compound, symmetry, system, theory, remark, result, experiment
InBNP, P3m1, at 7.5 GPa, PBEsol0, -, calculated VBM–CBM gap 1.54 eV, -
LaZrCo2Si2, "P-3m1, trigonal", -, PBEsol, -, volume 17.2 Å³/atom, -
Fe3PtPd2, "Cmmm, orthorhombic", -, PBEsol, -, wavenumber of the lowest-lying optical phonon at the Brillouin zone centre (negative if imaginary) 105.3 1/cm, -
CsRbLi2S2, "P4mm, tetragonal", -, evGW0@PBEsol, -, calculated VBM–CBM gap 4.44 eV, -
BaTe, "Pm-3m, cubic", pressure: 6 GPa, r²SCANh, -, calculated minimum vertical band gap 1.665 eV, -
GaSnSb, "P-3m1, trigonal", "[1-100] axis strained by +3%, remaining dimensions unchanged", PBEsol, -, wavenumber of the lowest-lying optical phonon at the Brillouin zone centre (negative if imaginary) 29.90 1/cm, -
As4Se4Br3Cl, "Cm, monoclinic", -, HSE06+D3(BJ), -, calculated minimum vertical band gap 1.711 eV, -
LuPt, "Cmcm, orthorhombic", fixed YPt cell, PBEsol, -, wavenumber of the lowest-lying optical phonon at the Brillouin zone centre (negative if imaginary) 73.88 1/cm; EPC constant λ 0.338; average distance an electron travels between collisions at room temperature 8.246 nm, -
TiMo2Se6, "P3m1, trigonal", "under biaxial strain of -1.5% in the (0001) plane, other dimensions fixed", LDA, -, density of states within about 0.2 eV of the Fermi energy 0.174 states/eV per atom; E(ε) − E(0) 6.340 meV per atom; average in-plane stress (tensile positive) -3.489 GPa, -
V5Si, "Cmmm, orthorhombic", -, PBEsol, without LO-TO splitting, highest Γ-point phonon frequency 393 1/cm, -
WRh2Cu, "Pmmm, orthorhombic", -, PBEsol, -, density of states within about 0.2 eV of the Fermi energy 0.525 states/eV per atom; mean Fermi speed 5.863 10⁵ m/s; G_VRH 124.2 GPa; Young's modulus (Voigt–Reuss–Hill average) 324.1 GPa; polarization-averaged intraband plasma energy 6.274 eV; ρ_0λ averaged over transport directions 8.020 10⁻¹⁶ Ω m², -
β-GaSe, "P63/mmc, hexagonal", -, PBE0, -, calculated VBM–CBM gap 2.47 eV, band gap 2.0 eV
CaSnO2S, "P4mm, tetragonal", -, SevenNet-l3i5 (machine-learned potential), -, wavenumber of the lowest-lying optical phonon at the Brillouin zone centre (negative if imaginary) 111.0 1/cm, -
Pb3CdS2Se2, R3m, +3.6% shear strain between [11-20] and [1-100], r2SCAN, -, E(ε) − E(0) 1.991 meV per atom; shearing stress 0.645 GPa, -
orpiment (As2S3), -, -, r²SCAN+D3(BJ), -, calculated VBM–CBM gap 2.11 eV, band gap 2.5 eV (monoclinic)
SrMgSe2, "R-3m, rhombohedral", (0001) in-plane biaxial strain of +1.5%, vdW-DF3-opt1, -, calculated VBM–CBM gap 2.10 eV, -
L12-ordered Au3Cu, -, [110]–[001] shear strain: +3.6%, PBEsol, "doubtful: the k-mesh, or the interpolation on it, may be too coarse", density of states within about 0.2 eV of the Fermi energy 0.299 states/eV per atom; mean Fermi speed 8.536 10⁵ m/s, -
BaHfN2O8, "C2/m, monoclinic", -, SevenNet-0+D3(BJ) (machine-learned potential), -, G_VRH 27.30 GPa; Young's modulus (Voigt–Reuss–Hill average) 69.83 GPa; Poisson's ratio (Voigt–Reuss–Hill average) 0.279; polycrystalline longitudinal sound velocity 4.281 km/s; v_t (polycrystal) 2.371 km/s; θ_D^el 330.7 K, -
Ga3AlN4, "R3m, rhombohedral", -, r2SCAN, without LO-TO splitting, highest Γ-point phonon frequency 785 1/cm, -
BaCuGe3, "Fmm2, orthorhombic", -, SOGGA11, -, calculated VBM–CBM gap 0.00 eV, -
ScNi4Ga, F-43m, -, PBEsol, -, polarization-averaged intraband plasma energy 3.421 eV; ρ_0λ averaged over transport directions 11.79 10⁻¹⁶ Ω m²; Poisson's ratio (Voigt–Reuss–Hill average) 0.334; polycrystalline longitudinal sound velocity 5.769 km/s; v_t (polycrystal) 2.878 km/s; θ_D^el 415.2 K, -
V4GaGe, "P4/mmm, tetragonal", -, vdW-DF-cx, -, calculated VBM–CBM gap 0.00 eV, -
ZrVMo, "P3m1, trigonal", fixed ZrNbMo cell, HSE06, -, calculated VBM–CBM gap 0.00 eV, -
LaAgAs, "P63/mmc, hexagonal", -, r2SCAN, -, lattice parameter along the a axis 4.444 Å; c-axis lattice parameter 8.390 Å; calculated density 7.446 g/cm3; average nearest-neighbour interatomic distance 2.815 Å, -